Calculated properties

Measurements on Si0.75Ge0.25 (diamond-type random alloy, Fd-3m) find a highest zone-centre phonon of 502 cm⁻¹ (film, 300 K, Raman scattering).
Task: estimate the GFN1-xTB (tight binding) result for GeSi₃ [#5] (-3% biaxial strain in the (001) plane) (remark: without LO-TO splitting).
Answer: highest zone-center phonon frequency 497 cm⁻¹

Q: What does PBE give for intermetallic MnFe₂Ni₃ [#10] (+3% biaxial strain in the (001) plane)?
A: The lattice constant a is 4.472 Å, the lattice constant b is 2.668 Å, the lattice constant c is 6.093 Å, the density is 7.833 g/cm³, the mean distance to the nearest neighbour is 2.484 Å and the shortest distance from Fe to its first shell of neighbours is 2.432 Å.

Q: What does rev-vdW-DF2 give for Mn2Sb2Te5 [P-3m1] (+1.5% shear strain between [1-100] and [0001])?
A: The net magnetic moment is 1.08 μB per atom.

Q: What does PBEsol give for GeSi2O6 [C2] (on the lattice of SnSi2O6)?
A: The mean distance to the nearest neighbour is 1.652 Å.

Task: estimate the vdW-DF-cx result for a sheet of Re3Se5Te.
Answer: density of states within about 0.2 eV of the Fermi level 0.381 states/eV per atom

Task: estimate the MACE-MPA-0 (machine-learned potential) result for a 2D sheet of indium sulfide InS (+1.5% uniaxial strain in its plane, at right angles to a shortest lattice vector, other dimensions held).
Answer: energy relative to the unstrained cell 1.577 meV/atom and uniaxial stress, positive in tension 0.984 N/m

Task: estimate the rev-vdW-DF2 result for GeSi₃C₃Sn [#156] (at 3 GPa).
Answer: lattice constant a 3.192 Å, lattice constant c 25.15 Å, density 4.663 g/cm³, mean distance to the nearest neighbour 1.991 Å, shortest distance from Sn to its first shell of neighbours 2.044 Å and longest distance from Sn to its first shell of neighbours 2.251 Å

Task: estimate the PBE+U result for the strontium molybdenum vanadium oxide Sr₂MoVO₆ [#42].
Answer: lattice constant a 7.948 Å, lattice constant b 8.002 Å and lattice constant c 16.06 Å

Task: estimate the GLLB-SC result for the cadmium zinc telluride CdZnTe₂ [#160] (+2% uniaxial strain along [11-20], other dimensions held).
Answer: hole mass (harmonic mean over directions) 0.192 m_e

Task: estimate the SCAN result for SnGeO₂ [#36].
Answer: theoretical smallest direct gap 2.418 eV

Task: estimate the SCAN result for intermetallic Pt₃LiPd [#11] (remark: doubtful: it includes the strain energy of another functional's geometry).
Answer: formation energy -0.36 eV per atom

Q: What does PBE give for TiWO5 [Pmc21] (+1.5% shear strain between [001] and [010]) (remark: doubtful: the cell may not be fully relaxed)?
A: The theoretical band gap is 0.83 eV.

Task: estimate the LDA result for VCo2Pb [Fm-3m].
Answer: net magnetic moment 0.66 μB per atom

Q: What does SevenNet-0 (machine-learned potential) give for WNb₂CN₂ [#156] (-0.8% uniaxial strain along [0001])?
A: The volume is 11.1 Å³ per atom.

As measured, SiO2 (P6222) has a volume of 13.23 Å³/atom (diffraction).
Q: What does Tersoff (force field) give for beta-quartz SiO₂?
A: The volume is 14.3 Å³ per atom.

Q: What does PET-MAD-S 1.6 (machine-learned potential) give for CsCl-type AlNi (remark: without LO-TO splitting)?
A: The highest zone-center phonon frequency is 303 cm⁻¹.

Task: estimate the PBE result for intermetallic Mn₂Pd₃Ag₃ [#107] (-0.75% uniaxial strain along [001]).
Answer: mean transverse strain 0.293 %

Q: What does PBE give for NiSi2 [Fm-3m]?
A: The elastic constant C44 is 68.72 GPa.

Task: estimate the r2SCAN result for the scandium ruthenium germanide ScRuGe [#189] (-3.6% biaxial strain in the (0001) plane, other dimensions held).
Answer: density of states within about 0.2 eV of the Fermi level 0.285 states/eV per atom, energy relative to the unstrained cell 58.44 meV/atom and mean in-plane stress, positive in tension -17.24 GPa

Task: estimate the PBE result for the indium gallium arsenide In₂GaAs₃ [#20].
Answer: formation energy -0.27 eV per atom

Task: estimate the PBE result for the gallium aluminum arsenide GaAlAs₂ [#156] (+1.2% biaxial strain in the (0001) plane).
Answer: volume 24.1 Å³ per atom

Task: estimate the PBE+D3(BJ) result for the indium gallium arsenide InGa₂As₃ [#119] (-1.2% biaxial strain in the (001) plane).
Answer: energy relative to the unstrained cell 2.223 meV/atom and mean in-plane stress, positive in tension -1.166 GPa

Task: estimate the BLYP result for the magnesium mercury telluride Mg₅HgTe₆ [#156].
Answer: theoretical smallest direct gap 0.940 eV

Task: estimate the r2SCAN result for Ag₃La₃Si₂Ge [#174] (+1% biaxial strain in the (0001) plane, other dimensions held) (remark: doubtful).
Answer: density of states within about 0.2 eV of the Fermi level 0.105 states/eV per atom

Q: What does PBE give for the zinc antimonide Zn₂Sb [#129]?
A: The density of states within about 0.2 eV of the Fermi level is 0.442 states/eV per atom.

Q: What does MACE-MPA-0 (machine-learned potential) give for intermetallic W₇Co [#65]?
A: The formation energy is 0.12 eV per atom.

Q: What does PET-OMat-S (machine-learned potential) give for CdCu3O4 [P3m1] (remark: without LO-TO splitting)?
A: The highest zone-center phonon frequency is 484 cm⁻¹.

Q: What does PBE give for Nb₂AsP [#7] (at 6 GPa)?
A: The volume is 16.3 Å³ per atom.

Task: estimate the PBEsol result for the magnesium zinc sulfide MgZnS₂ [#160].
Answer: theoretical smallest direct gap 2.367 eV

In experiments on CoSrO3 (Pm-3m), the net moment is 0.5 μB/atom (on a bulk sample).
Task: estimate the AM05 result for cubic CoSrO₃ (spins ferromagnetic).
Answer: net magnetic moment 0.50 μB per atom

In the lab, CdS (F-43m) shows a highest zone-centre phonon of 246 cm⁻¹ (film, 4.1 nm, 100 K, in situ resonant Raman).
Task: estimate the PBE+D3(BJ) result for zinc blende CdS [#216] (remark: without LO-TO splitting).
Answer: highest zone-center phonon frequency 234 cm⁻¹

In the lab, GaP (wurtzite, P63mc) shows a band gap of 2.13 eV (nanostructure, 4 K).
Task: estimate the HSE06@PBE result for wurtzite GaP [#186] (+3.6% shear strain between [11-20] and [0001]).
Answer: theoretical band gap 1.98 eV